Simulation summary

Within r²SCAN+rVV10, a silicon-on-carbon substitution in SnC2O4 in C2/c, No. 15 (1 of 12 replaced) (remark: doubtful) is found to have an energy of substitution of -1.58 eV.
Within r²SCAN+D3(BJ), OsOBr2 in Immm, No. 71 is found to have a cell volume per atom of 21.0 Å³ per atom.
The (110) surface of Co4Pt5Zn in P4/mmm (7.6 Å film) was studied in r²SCAN+rVV10, where its net magnetic moment μ equals 0.99 μ_B/atom.
Within HSE06, a molybdenum-on-gadolinium substitution (site 2 of 2) in Gd2O3 in Ia-3, No. 206 (1 of 16 replaced) (remark: doubtful) is found to have a theoretical widest band gap in the vicinity of the Fermi level of 2.457 eV. When undoped Gd2O3 (bixbyite, Ia-3) is measured, the band gap is 5.3 eV.
A neutral lanthanum monovacancy in ZnIr4La2Ge3 in P-4m2, No. 115 (30 atoms per supercell) was studied in r²SCAN+SOC, where its electronic DOS in a window of about ±0.4 eV centered on the Fermi energy equals 0.479 states/eV per atom.
A tin-on-bismuth substitution (site 4 of 5) in Bi5SbTe9 in P3m1, No. 156 (1 of 15 replaced) was studied in rVV10, where its theoretical ε(lowest unoccupied) − ε(highest occupied) equals 0.000 eV.
Within optB88-vdW, the (110) RuBa2LiO6 surface in Fm-3m, No. 225 (11.3 Å slab) is found to have a work function φ of 4.78 eV.
Zn3S2Se in Pm was studied in LDA, where its theoretical widest band gap in the vicinity of the Fermi level equals 1.453 eV and its theoretical ε(lowest unoccupied) − ε(highest occupied) equals 1.453 eV.
Within r²SCAN, the (110) NiPt2Cs2Se4 surface in Fmmm, No. 69 (8.5 Å slab) is found to have a surface formation energy of 0.82 J/m².
Zn substituting for Si in Bi4Si3O12 in I-43d (1 in 6) was studied in GAM, where its total magnetic moment per cell equals 2 Bohr magnetons and its max. atomic spin moment m_s equals 0.141 Bohr magnetons.
Within PBEsol, the (100) ZnYSbO surface in P4/nmm, No. 129 (8.1 Å slab) is found to have a surface formation energy of 0.80 J/m².
Within optB88-vdW, MoV3B4 in Pm, No. 6 (remark: doubtful: it includes the strain energy of another functional's geometry) is found to have a mixing energy relative to VB and MoB in the Pnma structure of -14.46 meV per atom.
Within r²SCAN, SnPbLa2O6 in R3, No. 146 is found to have a unit cell dimension a of 6.019 Å and a c of 15.52 Å.
Within TM, Ba4SrCa3Te8 in R-3m (remark: doubtful: it includes the strain energy of another functional's geometry) is found to have a mixing energy relative to BaSrTe2 and BaCaTe2 in the R-3m structure of 3.791 meV per atom.
Within vdW-DF3-opt2, Pt3Ta5 in Cmmm, No. 65 (remark: doubtful: it includes the strain energy of another functional's geometry) is found to have an E_f of -0.47 eV/atom.
Within r²SCAN, the (110) PdHf4 surface in I4/mmm, No. 139 (6.8 Å slab) is found to have a work function φ of 3.95 eV.
Within MACE-MPA-0 (machine-learned potential), monoclinic TaLaO4 is found to have a cell volume per atom of 14.0 Å³ per atom. As measured, TaLaO4 (P21/c) has a volume of 13.63 Å³/atom (diffraction).
Within HISS, the (001) Rh4YGe2 surface in P42/mnm, No. 136 (5.8 Å slab) is found to have a theoretical bandgap energy of 0.00 eV.
Within PBEsol+DMFT, Hf3Ti2TaN6 in C2/m is found to have a largest local d moment surviving at long times in the paramagnet of 0.143 Bohr magnetons, a largest instantaneous d-electron local moment of 1.453 Bohr magnetons and a quasiparticle mass renormalisation of 1.131.
A zirconium-on-barium substitution in BiBa4Se2 in I41/amd, No. 141 (1 of 16 replaced) was studied in TM, where its electronic DOS in a window of about ±0.4 eV centered on the Fermi energy equals 0.714 states/eV per atom.
Within PBEsol, FeTaGe in P63mc, No. 186 (remark: without LO-TO splitting) is found to have a highest optical phonon frequency at Γ of 291 cm-1.
Within r²SCAN, YbAl3 in Pm-3m is found to have a cell volume per atom of 18.5 Å³ per atom.
Within HSEsol, Co substituting for Ni (site 4 of 4) in Pt2Ni12Si7 in P-6 (8.33% Co) (remark: doubtful: the cell isn't fully relaxed) is found to have an electronic DOS in a window of about ±0.4 eV centered on the Fermi energy of 0.235 states/eV per atom, a near-E_F spin polarization of -5.28 %, a total magnetic moment per cell of 1.527 Bohr magnetons and a max. atomic spin moment m_s of 1.771 Bohr magnetons.
Within PBEsol, the (100) TcSrO3 surface in C2/m, No. 12 (6.1 Å slab) is found to have an electron affinity of 2.61 eV.
Nb3Ru4Al in P4/mmm was studied in vdW-DF3-opt2, where its electronic DOS in a window of about ±0.4 eV centered on the Fermi energy equals 0.732 states/eV per atom.
A neutral Ge vacancy (site 2 of 7) in Sn6Ge7Si3 in Pm (32-atom cell, from the pure elements) was studied in PBEsol (remark: doubtful), where its defect formation energy equals 1.45 eV.
Within r²SCAN+SOC, Pt5Se6Te4 in P-1 is found to have an electronic DOS in a window of about ±0.4 eV centered on the Fermi energy of 0.304 states/eV per atom.
An isolated sheet of Li2TeCl6 in P-31m, No. 162 (3L) was studied in vdW-DF-cx, where its valence band maximum below the vacuum level equals 7.23 eV.
the (001) RhHfAs surface in Pnma, No. 62 (11.3 Å slab) was studied in r²SCAN+SOC, where its work function φ equals 4.00 eV.
A neutral Cs vacancy in Cs2NaBiCl6 in Fm-3m (30-atom cell) was studied in r²SCAN+D4, where its total magnetic moment per cell equals 1 Bohr magnetons and its max. atomic spin moment m_s equals 0.063 Bohr magnetons.
Within PBEsol, neutral antisite iridium on the rhodium sublattice in RhIr3 in C2/m, No. 12 (32-atom supercell, Ir-rich conditions) is found to have a defect formation energy of -0.01 eV.
A neutral hafnium monovacancy (18-fold site) in Co12Hf2Si7 in P-6, No. 174 (42 atoms per supercell) was studied in r²SCAN+rVV10 (remark: doubtful: the moment doesn't fit the electron count, so bands are partly filled on this k-mesh), where its total magnetic moment per cell equals 5.185 Bohr magnetons and its max. atomic spin moment m_s equals 1.150 Bohr magnetons.